Computed values

| Formula | Space group | Case | Method | Result | experiment |
|---|---|---|---|---|---|
| AlB2O6Sr | R-3, rhombohedral | - | r2SCAN+rVV10 | density of states within about 0.2 eV of the Fermi level 0.755 states/eV per atom | - |
| AuCu3 | I4/mmm | +4.5% uniaxial strain along [001] | DFT-PBEsol | volume 12.9 Å³/atom | unstrained AuCu3 (Pm-3m): volume = 13.08 Å³/atom (diffraction) |
| C22H14N2O2S | C2/c, monoclinic | - | rVV10 | calculated smallest direct gap 1.604 eV | - |
| Ti4C2AsSe | P-6m2 | - | r2SCAN+rVV10 | density of states within about 0.2 eV of the Fermi level 0.406 states/eV per atom | - |